Simulation summary

We ran B3LYP on Cu2CdGeTeSe3 in Cm and found that its magnetization M is 0.00 μB/atom. When HfNiGe in Pnma is calculated with GGA-PBEsol, the magnetization M is 0.00 μB/atom. When Ce3BiO4 in P4/mmm is calculated with r²SCAN, the magnetization M is 0.00 μB/atom. When SrNi2Ge in P63/mmc is calculated with r2SCAN+rVV10, the magnetization M is 0.00 μB/atom. When tetragonal BaTiO3 in P4mm is calculated with HSE, the magnetization M is 0.00 μB/atom. We ran r²SCAN on V4C3H in R-3m and found that its magnetization M is 0.00 μB/atom. When Pb2TeBr2 in P-3m1 is calculated with HSEsol, the magnetization M is 0.00 μB/atom. When Ag2BeGeO4 in I-4 is calculated with HSE, the magnetization M is 0.00 μB/atom. We ran r²SCAN on CoZn3 in I4/mmm and found that its magnetization M is 0.26 μB/atom. When Y3RuCu2 in P4/mmm is calculated with r²SCAN, the magnetization M is 0.00 μB/atom. We ran r²SCAN on LuAgSn in P-62m and found that its magnetization M is 0.00 μB/atom. We ran r²SCAN on Na2Mg2O3 in P21/c and found that its magnetization M is 0.00 μB/atom. When Mo3Fe3C in Fd-3m is calculated with r²SCAN, the magnetization M is 1.08 μB/atom. We ran r²SCAN on ThCr2Si2-type SrCo2Si2 and found that its magnetization M is 0.00 μB/atom. In experiments on FePt (P4/mmm), the net moment is 1.7 μB/atom. We ran r²SCAN on L10 FePt in P4/mmm and found that its magnetization M is 1.78 μB/atom. We ran r²SCAN on Sc2PbP in R-3m and found that its magnetization M is 0.00 μB/atom. We ran optB86b-vdW on InSbSe4 in P2/m and found that its magnetization M is 0.00 μB/atom. We ran r2SCAN+rVV10 on HgCd2Te3 in Cmc21 and found that its magnetization M is 0.00 μB/atom. We ran r2SCAN+U on ScV2O6 in Cm (remark: the magnetic order is undecided) and found that its magnetization M is 0.11 μB/atom. When ZnInAsTe in R3m is calculated with rev-vdW-DF2, the magnetization M is 0.00 μB/atom. Experiment gives Co2MnSn (Fm-3m) a saturation moment per atom of 1.225 μB (polycrystal, 4.2 K, magnetisation at 70 kOe). When Heusler Co2MnSn is calculated with r2SCAN+rVV10, the magnetization M is 1.29 μB/atom. When Fe2Ge3 in R-3c is calculated with r²SCAN, the magnetization M is 0.00 μB/atom. When half-Heusler TaRuSb is calculated with HSE, the magnetization M is 0.00 μB/atom. When Hg4BeSe5 in I-4 is calculated with r2SCANh, the magnetization M is 0.00 μB/atom. When Ti2AlSi3 in Amm2 is calculated with r²SCAN, the magnetization M is 0.00 μB/atom. When MnSi2 in P4/mmm is calculated with r²SCAN, the magnetization M is 0.00 μB/atom. When Hf2Te3 in R-3 is calculated with r2SCAN+rVV10, the magnetization M is 0.00 μB/atom. We ran HSE on Na2BaGeTe4 in I-42m and found that its magnetization M is 0.00 μB/atom. We ran HSE on cubic ZnO2 and found that its magnetization M is 0.00 μB/atom. We ran HSEsol on HoAgTe2 in P-421m (remark: 4f moments left out) and found that its magnetization M is 0.00 μB/atom. When Au2Ga2Te3Se in C2 is calculated with HSEsol, the magnetization M is 0.00 μB/atom. We ran r2SCAN+rVV10 on Al4V2O9 in P-3c1 and found that its magnetization M is 0.13 μB/atom.